First-principles data

r²SCAN run on CsAgS3(001) (space group C2/c), t_film = 10.3 Å finished: γ_surf = 0.1 J m⁻²
MACE-MPA-0 (machine-learned potential) run on ZnCdHgO3 (space group C2/m) finished: enthalpy of formation = -1.0 eV atom⁻¹
GGA-PBEsol run on Sc5S6(010) (space group C2/m), t_film = 5.4 Å finished: WF = 3.6 eV
r²SCAN run on TaRu2 (space group I41/amd) finished: theoretical energy band gap = 0.0 eV
vdW-DF-cx run on SrV2O5 (space group P21/m), neutral V vacancy, 32-atom cell (remark: doubtful: the moment doesn't fit the electron count, so bands are partly filled on this k-mesh) finished: theoretical widest DOS gap near the Fermi level EF = 1.512 eV, theoretical ε(lowest unoccupied) − ε(highest occupied) = 0.000 eV
PBEsol+DMFT run on Ir4Co5(110) (space group I4/mmm), t_film = 11.0 Å finished: largest persistent d-electron local moment in the paramagnet = 1.064 μB, largest instantaneous d-shell magnetic moment = 1.740 μB, quasiparticle mass enhancement = 1.971
HSE run on InCrO2(11-20) (space group R-3m), t_film = 4.5 Å (remark: doubtful: it includes the strain energy of another functional's geometry) finished: γ_surf = 1.7 J m⁻²
HSE run on CsRbNbVN4 (space group F-43m) finished: theoretical energy band gap = 1.8 eV
N12 run on Ga2Al2P3Sb (space group Amm2) finished: theoretical widest DOS gap near the Fermi level EF = 0.283 eV, theoretical ε(lowest unoccupied) − ε(highest occupied) = 0.283 eV
HSE run on La2Au3ZnGa4 (space group P-4m2), neutral La_Ga defect (site 3 of 3), 30-atom supercell, referenced to the pure elements (remark: doubtful: it includes the strain energy of another functional's geometry) finished: ΔEf = 2.0 eV
optB88-vdW run on SrO2(100) (space group Immm), t_film = 18.9 Å (remark: doubtful: it includes the strain energy of another functional's geometry) finished: γ_surf = 1.0 J m⁻²
MS1 run on Pd10ZnCuBi2 (space group I4/mmm) (remark: doubtful: it includes the strain energy of another functional's geometry) finished: enthalpy of formation = -0.2 eV atom⁻¹
r²SCAN run on K2RuBr6 (space group C2/m) finished: enthalpy of formation = -1.3 eV atom⁻¹
GGA-PBEsol run on η-AuSn4(010) (space group Ccce), t_film = 11.8 Å finished: γ_surf = 0.5 J m⁻²
r²SCANh run on MgZn2O3 (space group Pm), neutral v_O defect (site 2 of 6), 24-atom host supercell finished: theoretical widest DOS gap near the Fermi level EF = 2.789 eV, theoretical ε(lowest unoccupied) − ε(highest occupied) = 2.789 eV; vs experiment: MgZn2O3 (alloy, P63mc): band gap 3.99 eV (film, optical transmission)
RS-DDH run on zinc-blende MgTe, Si_Te defect, 1-in-16 replacement finished: total spin moment per cell = 2 μB, largest local spin magnetic moment μ_spin = 0.400 μB
r²SCAN run on Zr2TiAu(110) (space group P4/mmm), t_film = 6.6 Å finished: mean density of states in a window of roughly ±0.2 eV centred on EF = 1.181 states/eV per atom
HSE run on LaIrRhSb2 (space group P4/nmm) finished: mean density of states in a window of roughly ±0.2 eV centred on EF = 0.598 states/eV per atom
HSEsol run on BaAu2InSn(100) (space group I-4m2), t_film = 4.6 Å finished: WF = 3.6 eV
GGA-PBEsol run on GaAl6Sb7 (space group R3m), neutral v_Sb defect (site 6 of 7), 42-atom host supercell (remark: doubtful) finished: total spin moment per cell = 0.308 μB, largest local spin magnetic moment μ_spin = 0.038 μB
GGA-PBEsol run on Hf3Ti2In3 (space group P63/mcm), neutral In vacancy, 32-atom cell, from the pure elements finished: ΔEf = 3.0 eV
GGA-PBEsol run on ScTaO4(010) (space group Pmn2_1), t_film = 12.6 Å finished: ionization potential (IP) = 7.0 eV
rSCAN run on RbTlLiMnH6 (space group P3m1) (remark: doubtful: it includes the strain energy of another functional's geometry) finished: energy of mixing ΔE_mix (reference states: Tl2LiMnH6 and Rb2LiMnH6, both in space group P-3m1) = -2.729 meV/atom
r²SCAN+D4 run on CuZnGaS3 (space group Cm) finished: electron effective mass m* = 0.19 mₑ